Within GGA-PBEsol, rhombohedral BaO6SrZr2 [R3m, rhombohedral] (remark: doubtful) is found to have an electron effective mass of 0.58 electron masses.
MoFeP2 [P-3m1] was studied in GGA-PBE, where its density of states within about 0.2 eV of the Fermi level equals 0.642 states/eV per atom and its mean Fermi velocity equals 2.973 10⁵ m/s.
Within MACE-MPA-0+D3(BJ) (machine-learned potential), ZrSiO4 [C2] is found to have a volume of 21.9 Å³ per atom. Experimentally, ZrSiO4 (I41/amd) has a volume of 10.91 Å³/atom (diffraction).
rhombohedral C2PbSi [R3m, rhombohedral] was studied in GGA-PBEsol, where its volume equals 14.0 Å³ per atom.
Within GGA-PBE, trigonal SeTeZn2 [P3m1, trigonal] (remark: without LO-TO splitting) is found to have a highest zone-center phonon of 197 cm⁻¹.
orthorhombic BNO2 [Pmm2, orthorhombic] was studied in GGA-PBE, where its density equals 2.477 g/cm³, its mean distance to the nearest neighbour equals 1.440 Å, its lattice constant a equals 2.342 Å, its lattice constant b equals 2.782 Å, its lattice constant c equals 5.845 Å and its mean distance from the O site to its 4 nearest neighbours equals 1.891 Å.
rhombohedral CeTi [R-3m, rhombohedral] was studied in DFT-LDA, where its theoretical band gap equals 0.00 eV.
orthorhombic Ga2SeTe3Tl2 [Pmm2, orthorhombic] (at p = 4.5 GPa) was studied in PBE+D3(BJ), where its density of states within about 0.2 eV of the Fermi level equals 0.422 states/eV per atom.
hexagonal CaIr6Si4Zr [P6/mmm, hexagonal] (at p = 6 GPa) was studied in GGA-PBE, where its change in volume equals -2.709 %.
Within GGA-PBE, tetragonal NbO6RuSr2 [P4/mmm, tetragonal] (under uniaxial strain of +2% in the [001] direction, other dimensions fixed) is found to have a magnetic moment of 0.07 μB per atom.
Within AM05, rhombohedral Cu2IP [R-3m, rhombohedral] (lattice fixed to that of Mn2PI) is found to have a theoretical band gap of 0.00 eV.
Within GGA-PBEsol, LaSc2S4Br [P4/mmm] (+3% shear strain between [001] and [100]) (remark: doubtful) is found to have a mean electronic relative permittivity of 6.166 and a long-wavelength refractive index (mean over directions) of 2.483.